Calculated properties

hexagonal wurtzite Al0.75Sc0.25N with 4.17% anion-site As doping, fully relaxed, single Al36Sc12N46As2 SQS by r2SCAN meta-GGA (remark: not checked against measurements) -> cell length a 3.260 Å, c-axis lattice constant 5.054 Å
polar Pca2₁ phase of ZrO2 with 6.25 cat.% Mn and compensating vacancies on 3.12% of O sites, fully relaxed, single Zr30Mn2O62 SQS by r2SCAN meta-GGA (remark: not checked against measurements) -> cell length a 5.275 Å, lattice parameter b 5.067 Å, c-axis lattice constant 5.123 Å
orthorhombic In1 Li2 (space group Cmcm), unit cell chosen so that c < a < b by r2SCAN meta-GGA -> cell length a 4.738 Å, b 9.986 Å, c lattice constant 4.720 Å
wurtzite-type Al0.67Sc0.33N doped with magnesium on 4.17% of the cation sites and oxygen on 4.17% of the anion sites, fully relaxed, single Al30Sc16Mg2N46O2 SQS by r2SCAN meta-GGA (remark: not checked against measurements) -> cell length a 3.280 Å, c-axis lattice constant 4.983 Å
wurtzite Al0.75Sc0.25N:Si with 18.8% cation-site substitution and 6.25% of cation sites vacant for charge compensation, fully relaxed, single Al24Sc12Si9N48 SQS by DFT-LDA (remark: not checked against measurements) -> cell length a 3.210 Å, c-axis lattice constant 4.777 Å
rock salt GaN with Mg on 25% of the cation sites and Ta on 12.5% of the cation sites, stress-free, one quasi-random Ga30Mg12Ta6N48 cell by r²SCAN+rVV10 (remark: not checked against measurements) -> cell length a 4.278 Å
wurtzite GaN with Zn on 4.17% of the cation sites and Nb on 2.08% of the cation sites, stress-free, one quasi-random Ga45Zn2NbN48 cell by r²SCAN+rVV10 (remark: not checked against measurements) -> cell length a 3.187 Å, c-axis lattice constant 5.182 Å
Ge/Ti co-substituted Pca2₁ Hf0.5Zr0.5O2 (Ge on 3.12% of cation sites, Ti on 3.12% of cation sites), fully relaxed, single Hf15Zr15GeTiO64 SQS by r2SCAN meta-GGA (remark: not checked against measurements) -> cell length a 5.283 Å, lattice parameter b 5.031 Å, c-axis lattice constant 5.065 Å
layered hexagonal (held flat) AlN with Sc on 25% of the cation sites, clamped to the wurtzite phase's (0001) plane at +1% biaxial strain, one quasi-random Al36Sc12N48 cell by r2SCAN meta-GGA (remark: not checked against measurements) -> cell length a 3.255 Å, c-axis lattice constant 4.432 Å
half-Heusler MgAuSn (space group F-43m) by r2SCAN meta-GGA -> cell length a 6.4395 Å [measured: a = 6.41 Å (diffraction)]
wurtzite AlN with Si on 2.08% of the cation sites and C on 2.08% of the anion sites, stress-free, one quasi-random Al47SiCN47 cell by HSE06 hybrid DFT (remark: not checked against measurements) -> cell length a 3.105 Å, c-axis lattice constant 4.969 Å
rutile TiO2 with 2 Al for Ti and 1 O vacancy in 8 formula units, lowest arrangement found, (101) film at +1% biaxial strain, space group P1, the ideal rutile cell's axes by r²SCAN+rVV10 (remark: not checked against measurements) -> a-axis length 4.560 Å, b 4.580 Å, c lattice parameter 2.947 Å, V_cell/Z 30.76 Å3, maximum absolute deviation of the lattice angles α, β, γ from 90° 1.8 degrees
charge-compensated Ga/Sc co-doped polar orthorhombic ZrO2 (Pca2_1) with Ga on 6.25% and Sc on 6.25% of cation sites and vacancies on 3.12% of O sites, fully relaxed, single Zr28Ga2Sc2O62 SQS by DFT (PBEsol) (remark: not checked against measurements; the polar phase is strongly distorted) -> cell length a 5.244 Å, lattice parameter b 5.053 Å, c-axis lattice constant 5.070 Å
polar Pca2₁ phase of ZrO2 with 6.25 cat.% Tb and compensating vacancies on 1.56% of O sites, fully relaxed, single Zr30Tb2O63 SQS by HSE06 hybrid DFT (remark: not checked against measurements) -> cell length a 5.273 Å, lattice parameter b 5.083 Å, c-axis lattice constant 5.121 Å
sphalerite-structure AlN:(Ca,Hf) with 12.5 at.% Ca and 12.5 at.% Hf relative to all cations, fully relaxed, single Al36Ca6Hf6N48 SQS by r²SCAN+rVV10 (remark: not checked against measurements) -> cell length a 4.540 Å
polar orthorhombic (Pca21) Hf0.5Zr0.5O2 with La on 12.5% of the cation sites, Ge on 6.25% of the cation sites and compensating vacancies on 3.12% of the O sites, stress-free, one quasi-random Hf13Zr13La4Ge2O62 cell by r²SCAN+rVV10 (remark: not checked against measurements) -> cell length a 5.276 Å, lattice parameter b 5.132 Å, c-axis lattice constant 5.152 Å
NaCl-type GaN with 25% Zn and 25% Hf substitution on the cation sublattice, fully relaxed, single Ga24Zn12Hf12N48 SQS by r²SCAN+rVV10 (remark: not checked against measurements) -> cell length a 4.349 Å
polar Pca2₁ phase of Hf0.5Zr0.5O2 with 9.38 cat.% Be and compensating vacancies on 4.69% of O sites, fully relaxed, single Zr15Hf14Be3O61 SQS by DFT-LDA (remark: not checked against measurements) -> cell length a 5.178 Å, lattice parameter b 4.964 Å, c-axis lattice constant 5.026 Å
CaAu (space group Cmcm), axes a < c < b by RPBE -> cell length a 4.070 Å, b 11.296 Å, c lattice constant 4.696 Å
wurtzite Ga0.75Sc0.25N with B on 8.33% of the cation sites, stress-free, one quasi-random Ga32Sc12B4N48 cell by DFT (PBEsol) (remark: not checked against measurements) -> cell length a 3.248 Å, c-axis lattice constant 5.131 Å
wurtzite GaN with Mg on 25% of the cation sites and Hf on 25% of the cation sites, stress-free, one quasi-random Ga24Mg12Hf12N48 cell by r2SCAN meta-GGA (remark: not checked against measurements) -> cell length a 3.342 Å, c-axis lattice constant 5.211 Å
layered hexagonal (held flat) AlN with Ca on 16.7% of the cation sites and Ti on 16.7% of the cation sites, stress-free, one quasi-random Al32Ca8Ti8N48 cell by r²SCAN+rVV10 (remark: not checked against measurements) -> cell length a 3.430 Å, c-axis lattice constant 4.313 Å
wurtzite Al0.75Sc0.25N alloyed with Y at 16.7% of the cation sites, fully relaxed, single Al28Sc12Y8N48 SQS by DFT (PBEsol) (remark: not checked against measurements) -> cell length a 3.358 Å, c-axis lattice constant 5.026 Å
zb-Ga0.75Sc0.25N:In with In on 4.17% of cation sites, fully relaxed, single Ga34Sc12In2N48 SQS by r²SCAN+rVV10 (remark: not checked against measurements) -> cell length a 4.603 Å
wurtzite GaN with La on 33.3% of the cation sites, (0001) film at -3% biaxial strain, one quasi-random Ga32La16N48 cell by r²SCAN+rVV10 (remark: not checked against measurements) -> cell length a 3.328 Å, c-axis lattice constant 5.738 Å
Cr-doped rocksalt AlN with 4.17% of the cation sites substituted, fully relaxed, single Al46Cr2N48 SQS by DFT (PBEsol) (remark: not checked against measurements) -> cell length a 4.049 Å
wurtzite AlN alloyed with B at 4.17% of the cation sites, fully relaxed, single Al46B2N48 SQS by DFT (PBEsol) (remark: not checked against measurements) -> cell length a 3.091 Å, c-axis lattice constant 4.949 Å
polar o-phase Hf0.5Zr0.5O2 (Pca2_1) doped with Sc on 6.25% of cation sites, with 1.56% of the O sites vacant for charge compensation and a further 3.12% vacant uncompensated, fully relaxed, single Hf15Zr15Sc2O61 SQS by DFT-LDA (remark: not checked against measurements) -> cell length a 5.187 Å, lattice parameter b 4.992 Å, c-axis lattice constant 5.008 Å
Ruddlesden-Popper Sr5Ti4O13, (001) film clamped to the lattice of SrRuO3, space group C2/c, the ideal Ruddlesden-Popper cell's axes a ≤ b by DFT-LDA (remark: not checked against measurements) -> a-axis length 3.864 Å, b 3.864 Å, c lattice parameter 35.394 Å, V_cell/Z 264.26 Å3, average bond angle at anions shared by neighboring octahedra 174.1 degrees, maximum absolute deviation of the lattice angles α, β, γ from 90° 0.1 degrees
GaN, layered hexagonal, buckling suppressed by constraint, La dopant on 16.7% of cation sites, Ga40La8N48 SQS supercell, one configuration, coherent with wurtzite (0001) at +3% biaxial strain by DFT-LDA (remark: not checked against measurements) -> cell length a 3.384 Å, c-axis lattice constant 5.020 Å
rocksalt MgO, coherent epitaxial (001) film on VN substrate, space group I4/mmm, axes a_pc ≤ b_pc by r²SCAN+rVV10 (remark: not checked against measurements) -> a-axis length 4.095 Å, b 4.095 Å, c lattice parameter 4.244 Å, V_cell/Z 17.79 Å3
MoSi2-type Ti2Zn by DFT (PBEsol) -> cell length a 2.961 Å, c lattice constant 10.737 Å [measured: a = 3.036, c = 10.678 Å (C11_b (MoSi2 type))]